In experiments on ZrSe3 (P21/m), a = 5.411, b = 3.749, c = 9.44 Å (on the paper's own axes). We ran revPBE on ZrSe3 (P21/m) and found that its unit-cell edge length a is 5.562 Å, its unit cell dimension b is 3.805 Å, its cell length c is 12.209 Å and its unit-cell angle β is 90.30 deg.

In experiments on Fe2O3 (R-3c), a = 5.035, c = 13.72 Å (corundum). We ran vdW-DF-cx on alpha-Fe2O3 (R-3c) and found that its unit-cell edge length a is 4.952 Å and its cell length c is 13.675 Å.

Measurements on Li (Im-3m) find a = 3.491 Å (bcc, 0 K). We ran BEEF-vdW on bcc Li and found that its unit-cell edge length a is 3.401 Å.

When CLi2O3 (C2/c) is measured, a = 8.361, b = 4.977, c = 6.196 Å (298 K, neutron powder diffraction, on the paper's own axes). When zabuyelite (CLi2O3) is calculated with RPBE, the unit-cell edge length a is 8.455 Å, the unit cell dimension b is 5.070 Å, the cell length c is 6.599 Å and the unit-cell angle β is 114.19 deg.

In the lab, FeGe2 (I4/mcm) shows a = 5.89, c = 4.936 Å (4.2 K, neutron powder diffraction). When CuAl2-type FeGe2 is calculated with RPBE, the unit-cell edge length a is 5.969 Å and the cell length c is 4.982 Å.

Measurements on MoPt (Pmma) find a = 4.475, b = 2.729, c = 4.914 Å (on the paper's own axes). We ran r2SCANh on MoPt (Pmma) and found that its unit-cell edge length a is 4.456 Å, its unit cell dimension b is 2.719 Å and its cell length c is 4.947 Å.

We ran RPBE on Na6Si3OS8 (P21/c) and found that its unit-cell edge length a is 7.024 Å, its unit cell dimension b is 14.840 Å, its cell length c is 17.973 Å and its unit-cell angle β is 110.41 deg.

In experiments on CTa (Fm-3m), a = 4.455 Å (rock-salt (B1), most probable value of several determinations). When rock-salt CTa (Fm-3m) is calculated with PBE0, the unit-cell edge length a is 4.449 Å.